DFT results

1. ordered CuAlTe<sub>0.5</sub>Se<sub>0.5</sub>S (P1, #1): HISS harmonic mean of the directional hole effective masses 0.493 m_0, Γ-point frequency of the computational cell's topmost phonon branch 435.3 cm⁻¹, mixing energy relative to Cu<sub>2</sub>Al<sub>2</sub>SeS<sub>3</sub> and Cu<sub>2</sub>Al<sub>2</sub>Te<sub>3</sub>Se in the C2 structure 26.31 meV atom⁻¹
2. S<sub>2</sub>V<sub>3</sub> (I4/mmm, #139): rVV10 cell volume per atom 15.2 A^3/atom
3. Mg<sub>2</sub>Si (magnesium silicide) (Fm-3m, #225), -1.5% biaxial strain in the (110) plane: mBEEF cell volume per atom 20.3 A^3/atom [measured: unstrained Mg2Si (Fm-3m): volume 21.34 Å³/atom (diffraction)]
4. RaP2O6 (P-31m): PET-MAD-S 1.6 (machine-learned potential) (remark: without LO-TO splitting) highest optical phonon frequency at Γ 905 cm⁻¹
5. In<sub>2</sub>La<sub>3</sub>Zn (P4/mmm, #123): r²SCAN+SOC density of states N(E) averaged over approximately E<sub>F</sub> ± 0.2 eV 0.800 states/eV per atom
6. ordered Al<sub>0.75</sub>In<sub>0.25</sub>P<sub>0.25</sub>As<sub>0.25</sub>Sb<sub>0.5</sub> (Amm2, #38): GGA-PBEsol cell volume per atom 26.5 A^3/atom
7. ordered GeSe<sub>0.5</sub>Te<sub>0.5</sub> (R3m, #160): HSE calculated band gap 0.45 eV
8. AuIO<sub>2</sub>Sr<sub>2</sub> (R-3m, #166): GGA-PBEsol elastic stiffness c33 82.16 GPa, elastic stiffness c44 14.16 GPa, Hill-averaged Poisson ratio 0.337, aggregate compressional wave velocity V<sub>P</sub> 3.465 km s⁻¹, transverse elastic wave velocity in the polycrystal 1.720 km s⁻¹, Debye temperature from elastic constants 198.9 K
9. BrGaS (Pmn2<sub>1</sub>, #31): r²SCAN+D4 electron effective mass 0.36 m_0
10. Ag<sub>2</sub>S<sub>5</sub>Sr<sub>2</sub>Th (C2/m, #12): GGA-PBEsol (remark: without LO-TO splitting) highest optical phonon frequency at Γ 305 cm⁻¹
11. low-temperature orthorhombic lanthanum cuprate: r²SCAN calculated band gap 0.00 eV
12. V6Al2C (Immm): r²SCAN lowest optical phonon frequency at Γ (imaginary shown as negative) 77.53 cm⁻¹